Simulation summary

We ran SevenNet-0 (machine-learned potential) on niobium(V) oxide (Nb₂O₅) (Cmmm) (under uniaxial strain of +1.6% in the [100] direction) and found that its atomic volume is 14.5 Å³ per atom. In experiments on unstrained Nb2O5 (C2/c), the volume is 11.91 Å³/atom (diffraction). We ran DFT-PBE on Sn2Cu (I4/mmm) and found that its calculated bandgap is 0.00 eV. We ran revPBE on Mg₂Hg₂Se₃Te (Cm) and found that its atomic volume is 32.0 Å³ per atom. We ran PBE+D3(BJ) on tin(IV) sulfide (SnS₂) (Fd3̄m) and found that its formation energy per atom is -0.55 eV atom⁻¹. Experiment gives SnS2 (P-3m1) a formation enthalpy of -153.6 kJ/mol (298 K). We ran DFT-PBE on Ge₄SSe₂Te (Pm) (Pm configuration, 44% heteroatomic pairs) (remark: doubtful: it includes the strain energy of another functional's geometry) and found that its energy relative to the Pm ordering with 22% unlike pairs is 2.115 meV/atom. When Sc₂InAlN₄ (P2/m) (biaxial ε∥ = -3%, (010) plane) is calculated with WC (remark: doubtful), the electron effective mass is 0.48 m_e. We ran PW91 on SnGeSi₂O₈ (P1) (biaxial ε∥ = +2.4%, (001) plane) and found that its electron effective mass is 0.68 m_e. When Y₂PtZn (P4/mmm) (biaxial ε∥ = -0.5%, (001) plane) is calculated with SevenNet-l3i5 (machine-learned potential), the atomic volume is 22.3 Å³ per atom. We ran rigid-ion Morse (force field) on Ba₃ZrTi₂O₉ (P4/mmm) (biaxial ε∥ = +0.5%, (001) plane) and found that its atomic volume is 13.6 Å³ per atom. We ran DFT-PBEsol on MnFePtNi (Pmmm) (under uniaxial strain of +1.5% in the [001] direction) and found that its unit cell dimension a is 3.619 Å, its b-axis lattice constant is 3.641 Å, its cell parameter along the c axis is 3.736 Å, its mass per unit volume is 12.30 g/cm3, its mean nearest-neighbour (NN) spacing is 2.567 Å and its smallest first-neighbour distance of platinum is 2.567 Å. When ZnSnO₂ (P4mm) is calculated with HSE06@PBE, the calculated Eg (direct) is 2.425 eV. When CoCuSi2 (Pmc21) is calculated with rSCAN, the average DOS within approximately ±0.2 eV of the Fermi level is 0.281 states/eV per atom. When ScTaO4 (P-4m2) (on the lattice of YTaO4) is calculated with DFT-r2SCAN (remark: doubtful), the electron effective mass is 0.73 m_e. We ran revPBE+D3 on Al₅P₄Sb (I4̄) and found that its atomic volume is 22.1 Å³ per atom. We ran DFT-PBEsol on BiRuO₃ (R3c) and found that its atomic volume is 11.8 Å³ per atom. When titania (TiO₂) (Fd3̄m) (at 4.5 GPa) is calculated with GFN1-xTB (tight binding), the electron effective mass is 1.60 m_e. In the lab, TiO2 (anatase, I41/amd) at ambient pressure shows an electron mass of 1 m_e (approximate). When SiSn (F-43m) is calculated with DFT-HSE06, the calculated Eg (direct) is 1.405 eV. When Al₆P₃As₂Sb (P3m1) is calculated with PET-OMAD-S (machine-learned potential), the atomic volume is 22.5 Å³ per atom. We ran PBE+D3(BJ) on Re₃S₄Cl (P1̄) (biaxial ε∥ = -3%, (001) plane) and found that its calculated bandgap is 1.00 eV. We ran DFT-PBEsol on a sheet of InSbTe3 (+1.5% biaxial strain in its plane) and found that its E(ε) − E(0) is 2.989 meV/atom and its average in-plane stress (tensile positive) is 1.100 N/m. When Ga4Sb3N (P-43m) is calculated with SevenNet-l3i5 (machine-learned potential), the formation energy per atom is 0.07 eV atom⁻¹. When YCrO3 (Pnma) (+2% biaxial strain in the (100) plane, other dimensions held) is calculated with DFT-r2SCAN (remark: not the ground state), the directionally averaged hole effective mass (harmonic mean) is 2.709 m_e, the highest spin magnetic moment among all atomic sites is 2.844 μB, the E(ε) − E(0) is 11.61 meV/atom and the average in-plane normal stress (+ tensile, − compressive) is 8.468 GPa. In experiments on unstrained YCrO3 (orthorhombic perovskite, Pnma), the ordered moment is 3 μB (for Cr, neutron diffraction). When Bi₂IrCoO₆ (P4mm) is calculated with BLYP (remark: doubtful: it includes the strain energy of another functional's geometry), the formation energy per atom is -0.76 eV atom⁻¹. When CeAg2Ga2 (I4/mmm) is calculated with DFT-PBEsol, the highest spin magnetic moment among all atomic sites is 0.563 μB. We ran DFT-PBEsol on ZrNbCN (P4/mmm) (-0.5% uniaxial strain along [001]) and found that its lowest optical phonon frequency at Γ (imaginary shown as negative) is 204.5 cm⁻¹. When InBN₂ (P3m1) is calculated with optB88-vdW, the atomic volume is 10.9 Å³ per atom. We ran DFT-PBEsol on SrS (Fm-3m) (on the lattice of SrSe) and found that its mean nearest-neighbour (NN) spacing is 3.104 Å and its mean S-site bond distance (CN = 6) is 3.104 Å. When VWCP (R3m) is calculated with DFT-PBE, the calculated bandgap is 0.00 eV. We ran DFT-r2SCAN on Nb₃Ir (Pm3̄n) and found that its average DOS within approximately ±0.2 eV of the Fermi level is 0.556 states/eV per atom. When kalsilite (KAlSiO₄) (P6₃) (biaxial ε∥ = -1%, (112̄0) plane) is calculated with PBEsol+D3(BJ), the calculated Eg (direct) is 4.660 eV. We ran PET-OMat-S (machine-learned potential) on PdNi2 (Immm) and found that its Voigt–Reuss–Hill shear modulus is 67.43 GPa, its Hill-averaged Young's modulus is 180.5 GPa, its νH is 0.338, its longitudinal sound velocity vl (polycrystalline) is 5.258 km/s, its polycrystalline transverse sound velocity is 2.599 km/s and its Debye temperature (elastic) is 375.2 K. When Bi₅AsSe₄Te₅ (P3m1) is calculated with GFN1-xTB (tight binding) (remark: without LO-TO splitting), the highest phonon wavenumber at q = 0 (without LO–TO splitting) is 223 cm⁻¹.